crystal & space group & system & measured & method & remark & calculated Eg (direct) [eV] \\
\hline
ordered In₀.₅Ga₀.₅Se & - & two-dimensional crystal, uniaxially strained by +3.2% along a shortest lattice vector & - & LDA & - & 1.592 \\
AlIn4GaS6 & - & sheet, on the lattice of AlIn4GaSe6 & - & HSE06@PBE & - & 1.912 \\
trigonal ordered Cd₀.₅Zn₀.₅S & No. 156 & (101̄0) in-plane biaxial strain of +2.4% & - & r²SCAN & - & 1.469 \\
YSc3InN5 & R3m & - & - & WC & - & 1.228 \\
trigonal ordered Cd₀.₅Zn₀.₅Te & No. 156 & under uniaxial strain of -1.5% in the [112̄0] direction & - & GGA-PBE & - & 0.575 \\
rhombohedral ordered Sc₀.₅In₀.₂₅Al₀.₂₅N & No. 166 & under uniaxial strain of -1% in the [0001] direction & - & GGA-PBE & - & 2.167 \\
trigonal CdZn₂SSe₂ & No. 156 & - & - & GW (G₀W₀@PBE) & - & 1.948 \\
monoclinic ordered Zr₀.₂₅Ti₀.₇₅O₂ & No. 6 & - & - & GGA-PBE & - & 3.225 \\
Hf3ZrO8 & P-4m2 & +1% biaxial strain in the (110) plane & - & GGA-PBEsol & - & 4.208 \\
reidite (ZrSiO4) & I41/a & -2% biaxial strain in the (100) plane & - & PBE0@PBE & - & 7.208 \\
monoclinic ordered MoS₀.₇₅Se₁.₂₅ & No. 6 & under uniaxial strain of -1% in the [100] direction & - & vdW-DF-C09 & - & 1.181 \\
Al5BN6 & P3m1 & at 2.5 GPa & - & PBE0@PBE & - & 6.353 \\
Ge2SiN4 & Pm & - & - & HSE06@PBE & - & 4.511 \\
zinc-blende GaAs & F-43m & - & band gap = 1.43 eV (sphalerite, at Γ) & PW91 & - & 0.419 \\
tetragonal YGaAl₂N₄ & No. 111 & in the unit cell of InGaAl₂N₄ & - & PW91 & - & 2.855 \\
hexagonal RbZnCO₃F & No. 187 & in the unit cell of KZnCO₃F & - & HSE06@PBE & - & 3.117 \\
hexagonal ZrC & No. 186 & relaxed from P63mc polymorph 2 & - & GGA-PBE & - & 0.704 \\
hexagonal ordered W₀.₅Mo₀.₅Se₂ & No. 187 & (0001) in-plane biaxial strain of -0.8% & unstrained W0.5Mo0.5Se2 (alloy, P63/mmc): smallest direct gap = 1.6 eV (80 K, reflectance) & GW (G₀W₀@LDA) & - & 1.768 \\
monoclinic PbCdSn₂S₄ & No. 12 & - & - & HSE06@PBE & - & 1.147 \\
trigonal Ga₂AlN₃ & No. 156 & - & Ga2AlN3 (alloy, P63mc): band gap = 4.09 eV (film, photoluminescence peak) & HSEsol & - & 3.618 \\
rhombohedral MgHgAsBr & No. 160 & - & - & HSE & - & 0.636 \\
orthorhombic NaCuH₂S₂ & No. 49 & - & - & WC & doubtful: it relaxed to a cell whose proportions differ from the given one's by over 8% & 1.811 \\
Pb2MgMoO6 & I4/m & -3% biaxial strain in the (001) plane & - & GLLB-SC & - & 3.004 \\
rhombohedral LaAlO3 & R-3c & - & band gap = 5.6 eV (single crystal, optical measurement) & HSEsol & - & 5.526 \\